Simulation summary

Q: What does non-SCC DFTB+LJ (tight binding) give for BN (P6̄m2) (remark: doubtful: it includes the strain energy of another functional's geometry)?
A: The energy relative to the P63/mmc structure is 5.53 meV/atom.

Task: estimate the PET-MAD-S 1.6 (machine-learned potential) result for Mg₂Zn₃STe₄ (Cm).
Answer: shear modulus (Hill average) 19.95 GPa and Young's modulus (Hill average) 52.19 GPa

Q: What does DFT-r2SCAN give for ScLa2InO6 (R3)?
A: The energy of formation is -3.34 eV/atom.

Q: What does DFT-PBEsol give for Cd₃S₂Se (P3̄m1)?
A: The density of states at the Fermi level is 0.115 states/eV per atom.

Q: What does LAK give for TiSiC₂ (P3m1) (lattice fixed to that of HfSiC₂)?
A: The calculated smallest direct gap is 1.826 eV.

Q: What does DFT (LDA) give for the Mn-Ir compound Mn₃Ir (P6₃/mmc)?
A: The volume is 11.1 Å³/atom.

Q: What does DFT-HSE06 give for Bi2Sb2S3Te3 (R3m)?
A: The calculated smallest direct gap is 0.618 eV.

Task: estimate the DFT-PBE result for rocksalt EuS (Fm3̄m) (under uniaxial strain of +1.6% in the [111] direction).
Answer: mean Fermi velocity 1.437 10⁵ m/s, largest spin moment on one atom 6.567 μB, energy relative to the unstrained cell 1.210 meV/atom and uniaxial stress, positive in tension 1.176 GPa

Q: What does DFT-r2SCAN give for In₃P₂As (I4̄m2) (under biaxial strain of -0.8% in the (100) plane)?
A: The lattice constant c is 17.76 Å, the density is 5.053 g/cm³, the mean distance to the nearest neighbour is 2.566 Å, the shortest distance from As to its first shell of neighbours is 2.612 Å, the longest distance from As to its first shell of neighbours is 2.619 Å and the strain normal to the (100) plane is 0.565 %.

Q: What does DFT-PBEsol give for rocksalt LiBr?
A: The static permittivity is 12.5.
When LiBr (Fm-3m) is measured, the static permittivity is 13.28 (NaCl structure, 300 K, 500 Hz to 20 MHz).

Q: What does MACE-MPA-0 (machine-learned potential) give for MnSbSe₂I (C2/m) (under biaxial strain of +4.5% in the (001) plane)?
A: The volume is 29.9 Å³/atom.
Measurements on unstrained MnSbSe2I (C2/m) find a volume of 27.15 Å³/atom (153 K, diffraction).

Task: estimate the MACE-MPA-0 (machine-learned potential) result for GeSc2Te4 (I-4m2) (+1.6% biaxial strain in the (001) plane).
Answer: volume 30.4 Å³/atom

Task: estimate the PBE+D3(BJ) result for Al₂AsP (P3m1) (P3m1 ordering, 33% unlike pairs) (remark: doubtful: it includes the strain energy of another functional's geometry).
Answer: energy relative to the P3m1 order with 17% unlike pairs 0.056 meV/atom

Task: estimate the PET-OMat-S (machine-learned potential) result for strontium nickel osmium oxide (Sr₂NiOsO₆) (P4/mmm).
Answer: shear modulus (Hill average) 62.13 GPa, Young's modulus (Hill average) 159.8 GPa, elastic constant C11 199.8 GPa, elastic constant C12 86.70 GPa, elastic constant C13 78.55 GPa and elastic constant C33 234.5 GPa

Q: What does DFT (LDA) give for a sheet of Ti2Sn2S7Se (+3.2% uniaxial strain along a shortest lattice vector, other dimensions held) (remark: doubtful)?
A: The energy relative to the unstrained cell is 7.227 meV/atom.

Task: estimate the SevenNet-l3i5 (machine-learned potential) result for GaAl₂BAs₄ (Cm).
Answer: shear modulus (Hill average) 30.24 GPa, Young's modulus (Hill average) 78.55 GPa, Poisson's ratio (Hill average) 0.299, Vickers hardness (empirical estimate) 4.566 GPa, longitudinal speed of sound in a polycrystal 4.967 km/s and transverse speed of sound in a polycrystal 2.660 km/s

Q: What does PET-MAD-S 1.6 (machine-learned potential) give for Al₂AsSb (R3m) (under uniaxial strain of +1% in the [112̄0] direction)?
A: The volume is 26.3 Å³/atom.

Task: estimate the DFT-PBEsol result for magnesium zinc oxide (MgZn₄O₅) (P3m1) (under uniaxial strain of +1% in the [11̄00] direction).
Answer: lattice constant a 3.268 Å, lattice constant c 25.90 Å, density 5.109 g/cm³, mean distance to the nearest neighbour 1.975 Å, shortest distance from Zn to its first shell of neighbours 1.976 Å and longest distance from Zn to its first shell of neighbours 1.988 Å

Task: estimate the PBE+D3(BJ) result for Ga₂B₃N₄As (R3m).
Answer: calculated band gap 0.00 eV

Task: estimate the DFT-r2SCAN result for indium gallium aluminum nitride (InGaAlN₃) (Cm).
Answer: mean electron mass 0.18 m_e

Q: What does PBEsol+D3 give for cesium tin iodide (Cs₂SnI₆) (Fm3̄m) (under biaxial strain of +1.5% in the (001) plane)?
A: The energy relative to the unstrained cell is 1.013 meV/atom and the mean in-plane stress, positive in tension is 0.261 GPa.

Q: What does PET-MAD-S 1.6 (machine-learned potential) give for InSbPAs (Pmm2) (remark: without LO-TO splitting)?
A: The top optical phonon is 255 cm-1.

Q: What does DFT-PBE give for Sn₂GeTe₃ (P3̄m1) (+2% biaxial (112̄0) strain at constant perpendicular cell length)?
A: The mean in-plane stress, positive in tension is 1.934 GPa.

Q: What does HSE06@PBE give for Zn₂SnSiO₆ (R3) (under biaxial strain of +2.4% in the (0001) plane)?
A: The calculated smallest direct gap is 3.919 eV.